Computed values

- monoclinic CuInBr4 in C2/m, at 1 GPa: SevenNet-l3i5+D3(BJ) (machine-learned potential) cell volume per atom 25.5 Å³/atom
- Cd5MgS2Se4 in P3m1: PBE+D3 formation energy per atom -0.77 eV per atom
- orthorhombic CdInAlO4 in Imma, -2.4% biaxial strain in the (001) plane: PBE lattice constant a 5.949 Å, b-axis lattice constant 6.279 Å, length of lattice vector c 9.234 Å, crystallographic density D_x 6.128 g/cm3, average nearest-neighbour interatomic distance 2.022 Å, smallest first-neighbour distance of oxygen 1.958 Å
- rhombohedral InGaNAs in R3m, +3% shear strain between [0001] and [1-100]: PBE calculated E_g 0.00 eV
- orthorhombic DyCr5Fe2Cu5 in Imm2: PBE cell volume per atom 13.2 Å³/atom
- orthorhombic PdInSn in Amm2, on the lattice of CuInSn: PBEsol (remark: doubtful) average DOS within approximately ±0.2 eV of the Fermi level 0.498 states/eV per atom
- alpha-silicon nitride, -1.5% biaxial strain in the (10-10) plane: GFN1-xTB (tight binding) E(ε) − E(0) 5.593 meV atom⁻¹, mean in-plane stress σ_∥ (positive = tensile) -5.324 GPa
- W2SSe3, ultrathin sheet, +1.6% uniaxial strain in its plane, at right angles to a shortest lattice vector: PBEsol harmonic average of the effective mass of holes over crystal directions 0.432 m₀, E(ε) − E(0) 2.885 meV atom⁻¹, uniaxial stress as force per unit width (positive for tension) 1.988 N/m
- tetragonal Cs2Sn2Cl3Br3 in P4mm: r²SCAN harmonic average of the effective mass of holes over crystal directions 0.085 m₀
- MoSSe in P-3m1: GFN1-xTB (tight binding) (remark: doubtful: it relaxed to a cell whose proportions differ from the given one's by over 8%) cell volume per atom 19.1 Å³/atom
- rhombohedral ReSTe in R3m: LDA elastic stiffness coefficient c13 41.61 GPa, elastic stiffness coefficient c33 76.10 GPa, elastic stiffness coefficient c44 10.09 GPa, Poisson's ratio from the Hill-averaged bulk and shear moduli 0.328
- monoclinic BaGa2As2 in P21/c, -1.5% biaxial strain in the (010) plane: PBEsol lattice constant a 7.338 Å, b-axis lattice constant 9.995 Å, length of lattice vector c 7.523 Å, crystallographic density D_x 5.694 g/cm3, average nearest-neighbour interatomic distance 2.647 Å, smallest first-neighbour distance of arsenic 2.495 Å [measured: BaGa2As2 (P21/c): a = 7.495 Å (single crystal, single-crystal X-ray diffraction, on the paper's own axes); unstrained BaGa2As2 (phase not stated): density 5.53 g/cm³ (200 K, calculated from X-ray cell)]